First-principles data

1. rock-salt lead telluride, on the r2SCAN+rVV10 structure: G0W0 from r²SCAN, plus r²SCAN's shift by spin-orbit coupling calculated E_gap 0.30 eV; vs measured: band gap 0.3 eV (rock-salt)
2. hexagonal InGaO3 [P63/mmc, No. 194]: r²SCAN+D4 volume 11.4 Å³/atom; vs measured: volume 11.42 Å³/atom (diffraction)
3. sulvanite-type copper niobium sulfide: r²SCAN+D3 volume 20.0 Å³/atom; vs measured: volume 20.80 Å³/atom (294 K, diffraction)
4. xenotime-type lutetium phosphate: revPBE+D3 stiffness matrix element C33 361 GPa, stiffness matrix element C44 81.0 GPa, stiffness matrix element C66 20.4 GPa; vs measured: C33 382 GPa (Brillouin scattering), C44 84.6 GPa (Brillouin scattering), C66 21.7 GPa (Brillouin scattering)
5. hcp magnesium: DFT (PBEsol) (remark: the same as without the splitting, since it has no polar mode) highest zone-center phonon frequency with LO-TO splitting 253 cm-1
6. fcc iridium [Fm-3m, No. 225]: r²SCAN+D4 net magnetic moment μ 0.00 μB per atom
7. 1T-titanium disulfide: DFT (PBEsol) ΔE_f -1.35 eV per atom; vs measured: formation enthalpy -400.8 kJ/mol (298.15 K)
8. Bi2Ge3O9 [P63/m]: r²SCANh ΔE_f -1.65 eV per atom